Simulation summary

Ni3In in P63/mmc, at 8 GPa
functional: SevenNet-0 (machine-learned potential)
V/N: 12.5 Å3/atom

copper chromate in Cmcm, No. 63, +1.6% uniaxial strain along [100], other dimensions held
functional: r²SCAN
magnetic moment: 0.17 μB/atom

Pb3CdSe4 in P4/mmm, -4.5% uniaxial strain along [110], other dimensions held
functional: MS-B86bl
density of electronic states g(E) within roughly 0.2 eV on either side of the Fermi level: 0.031 states/eV per atom

AuC2N3 in Cmcm, No. 63
functional: r2SCAN+D3(BJ)
calculated band-gap energy: 2.52 eV

Co3NbNi2 in P4/mmm, No. 123
functional: GGA-PBEsol
density of electronic states g(E) within roughly 0.2 eV on either side of the Fermi level: 1.509 states/eV per atom
near-EF spin polarization: -64.16 %
max. atomic spin moment ms: 1.687 μB
magnetocrystalline anisotropy energy (positive for an easy axis): 0.027 meV per atom
volumetric magnetocrystalline anisotropy Kmc (positive for easy axis, negative for easy plane): 0.373 MJ/m³
orbital part of the moment on the most strongly magnetic element: 0.082 μB

Ti2CoPt2Si4 in P-3m1
functional: MACE-MPA-0 (machine-learned potential)
elastic stiffness coefficient c44: 44.86 GPa
Voigt-Reuss-Hill Poisson ratio ν_VRH: 0.377
aggregate compressional wave velocity VP: 5.534 km/s
transverse acoustic velocity vT in polycrystalline form: 2.463 km/s
ΘD (elastic): 328.1 K

NaTaI6 in C2/m, +2% biaxial strain in the (010) plane
functional: rev-vdW-DF2
E(ε) − E(0): 2.573 meV per atom
mean biaxial stress (tension positive): 0.533 GPa

FeSi-type RhSn, at 3 GPa
functional: r²SCAN
V/N: 16.9 Å3/atom
measured: RhSn (P213) at ambient pressure: volume 16.90 Å³/atom (diffraction)